Simulation summary

With r²SCAN+rVV10, we obtain for Sc2TmTl3Se6 in C2/m a V/N of 26.3 Å³ per atom.
Calculations on AuKBr2 in R-3m with r²SCAN+rVV10 yield a V/N of 41.9 Å³ per atom.
Calculations on GeSi3 in P-4m2 with DFT (r2SCAN) yield a V/N of 20.7 Å³ per atom.
With DFT (r2SCAN), we obtain for YScZn3 in C2/m a V/N of 19.6 Å³ per atom.
Calculations on C14H13BrO4 in P-1 with r²SCAN+rVV10 yield a V/N of 9.8 Å³ per atom.
With DFT (r2SCAN), we obtain for Ir2RhHf4 in R-3m a V/N of 19.1 Å³ per atom.
With r²SCAN+rVV10, we obtain for UBaRb2Te4 in P2/m a V/N of 41.5 Å³ per atom.
Calculations on Zr4GeC2Bi in P-6m2 with DFT (r2SCAN) yield a V/N of 17.7 Å³ per atom.
Calculations on Pt2ZrScCa in I-4m2 with DFT (r2SCAN) yield a V/N of 22.8 Å³ per atom.
Calculations on InPtPdCa in F-43m with DFT (r2SCAN) yield a V/N of 18.9 Å³ per atom.
In the lab, K2TaF7 (P21/c) shows a volume of 15.84 Å³/atom (diffraction). With DFT (r2SCAN), we obtain for K2TaF7 (potassium heptafluorotantalate) in Pnma a V/N of 16.0 Å³ per atom.
With DFT (r2SCAN), we obtain for EuBCO (Cu3EuBa2O7) a V/N of 13.4 Å³ per atom.
Calculations on FeTi2Zr in P4/mmm with DFT (r2SCAN) yield a V/N of 16.8 Å³ per atom.
Calculations on Y2CuGa2Ge in P-6m2 with DFT (r2SCAN) yield a V/N of 20.2 Å³ per atom.
Calculations on Sn6PdSr2 in P-3m1 with DFT (r2SCAN) yield a V/N of 27.0 Å³ per atom.
With r²SCAN+rVV10, we obtain for C7H4O3S in P21/c a V/N of 10.7 Å³ per atom.